At the vdW-DF3-opt2 level, tetragonal Na3WO4Cl [P4/nmm] shows a calculated band-gap energy of 4.57 eV.
Experimentally, PbF2 (Fm-3m) has a band gap of 5.0 eV (CaF2 type, approximate). According to LAK, fluorite-type lead fluoride has a calculated band-gap energy of 5.02 eV.
At the PBE0 level, iseite (Mn2Mo3O8) shows a calculated band-gap energy of 3.40 eV.
As measured, BAs (F-43m) has a band gap of 1.82 eV (zincblende). According to r²SCAN, cubic BAs [F-43m] has a calculated band-gap energy of 1.37 eV.
According to HLE17, Bi2WO6 [Pca21] (on the r2SCAN structure) has a calculated band-gap energy of 2.30 eV.
At the B3LYP level, orthorhombic KAg11V4O16 [Pbca] shows a calculated band-gap energy of 2.84 eV.
As measured, AgFeSe2 (I-42d) has a band gap of 0.23 eV (chalcopyrite). According to G0W0@HSE06 with spin-orbit coupling, chalcopyrite AgFeSe2 (structure relaxed at the r²SCAN level) has a calculated band-gap energy of 1.75 eV.
Experiment gives TlBiS2 (R-3m) a band gap of 0.4 eV. According to HSE06, rhombohedral thallium bismuth sulfide [R-3m] (lattice parameters and atomic positions from r2SCAN+rVV10) has a calculated band-gap energy of 0.83 eV.
According to r²SCANh, alpha-Bi2O2(SeO3) has a calculated band-gap energy of 4.16 eV.
As measured, LiB3O5 (Pna21) has a band gap of 7.78 eV (298 K, direct). According to HSE06, LBO (lithium triborate) (structure relaxed at the r²SCAN level) has a calculated band-gap energy of 8.34 eV.
In experiments on K3SmGa3B12S12I (P6322), the optical gap is 2.35 eV (diffuse reflectance). According to DD-RSH-CAM, hexagonal K3SmGa3B12S12I [P6_322] (structure relaxed at the r²SCAN level) (remark: 4f levels left out) has a calculated band-gap energy of 4.36 eV.
Experimentally, SnP2S6 (R3) has a band gap of 2.3 eV (layered rhombohedral R3, single crystal, UV-Vis-NIR transmission). At the QSGW with the vertex level, rhombohedral SnP2S6 [R3] (lattice parameters and atomic positions from r2SCAN+rVV10) shows a calculated band-gap energy of 2.57 eV.